DFT results

Mg3W2N6 (I4/mmm) by SevenNet-l3i5 (machine-learned potential) → V/N 12.3 A^3/atom
La2P (I41/amd) by MACE-MPA-0 (machine-learned potential) → V/N 34.0 A^3/atom
Cd2SnO4 (Pbam), +2.4% biaxial strain in the (100) plane by MACE-MPA-0 (machine-learned potential) → V/N 13.6 A^3/atom; vs measured: unstrained Cd2SnO4 (Pbam): volume 12.51 Å³/atom (diffraction)
Au₂O₃ (Fdd2) by PBEsol0 → V/N 12.8 A^3/atom; vs measured: volume 12.95 Å³/atom (diffraction)
Cs₂S₃SeSn₂Sr (Cm) by PET-MAD-S 1.6 (machine-learned potential) → V/N 33.4 A^3/atom
PdPt₆Ti (P4/mmm), -2% biaxial strain in the (001) plane by r2SCAN → V/N 14.8 A^3/atom
AlAs₂B (Pmm2), -3% biaxial strain in the (001) plane by r2SCAN → V/N 17.3 A^3/atom
Ba₂SSe (R3m) by vdW-DF3-opt1 → V/N 33.4 A^3/atom
Ga₃InN₄ (P4̄m2) by r2SCAN → V/N 12.3 A^3/atom
YPtAuAg (F222) by r2SCAN → V/N 18.7 A^3/atom
AgAuScY (P4mm) by PET-MAD-S 1.6 (machine-learned potential) → V/N 21.6 A^3/atom
ZrTa2Mo (P4/mmm) by LAK → V/N 19.6 A^3/atom
GeO₅Sr₃ (P4̄3m) by HSE06 → V/N 16.6 A^3/atom
AgScSnZn (Pmmm) by PBEsol → V/N 18.6 A^3/atom
magnesite (MgCO3) (R-3c), at 10 GPa by PET-OMAD-S (machine-learned potential) → V/N 8.6 A^3/atom; vs measured: MgCO3 (R-3c) at ambient pressure: volume 9.32 Å³/atom (diffraction)
Cu2NiO2 (R-3m) by HSE06 (remark: doubtful: it relaxed to a cell whose proportions differ from the given one's by over 8%) → V/N 10.0 A^3/atom
Cd₂SSe₂Zn (P3m1) by HSE03 → V/N 25.9 A^3/atom
CGaNbZr (P3̄m1) by HSE06 → V/N 15.6 A^3/atom
CdK₂S₄Sn (I4̄) by PBEsol → V/N 28.2 A^3/atom
InS₃Sc (P2₁/m) by HSE06+D3 → V/N 24.7 A^3/atom
Ga₅P₃Se₃ (Pmm2) by HSEsol → V/N 21.8 A^3/atom
AgAl₃As₂Se₂ (P4̄m2) by MS0 → V/N 23.9 A^3/atom
OTi (P6̄2m), -0.8% biaxial strain in the (10-10) plane by PBEsol → V/N 10.0 A^3/atom; vs measured: unstrained OTi (Fm-3m): volume 9.11 Å³/atom (diffraction)
Hf₂InN (P6₃/mmc), +1% biaxial strain in the (11-20) plane by MS-B86bl → V/N 16.9 A^3/atom